trigonal CrB3P5 (P3m1)
functional: r2SCAN
bulk modulus: 162 GPa

hexagonal InVCl3 (P6_3/mmc)
functional: r²SCAN+U+rVV10
magnetic moment: 0.0 μB/atom

hexagonal RbCdAs (P-6m2)
functional: TASK
calculated excess of the least direct gap over the band gap in TASK: 0.09 eV

anticotunnite lithia
functional: DD-r²SCANH
calculated band gap: 9.6 eV
experiment: Li2O (Fm-3m): optical gap = 6.6 eV (optical absorption)

GeSe2 (Fdd2)
functional: HSEsol
formation energy: -0.3 eV/atom
experiment: GeSe2 (phase not stated): formation enthalpy = -93.2 kJ/mol (single crystal, 298.15 K, mean of two discrepant calorimetric methods, uncertainty 12 kJ/mol, fluorine combustion)

tetragonal NaAgGa2Te4 (I-4m2)
functional: HSEsol
calculated least direct gap: 0.91 eV
density: 5.42 g/cm³

NaCu4Sb2 (R-3m)
functional: r²SCAN+rVV10
formation energy: -0.1 eV/atom

L12 LiAl3
functional: r2SCAN
formation energy: -0.1 eV/atom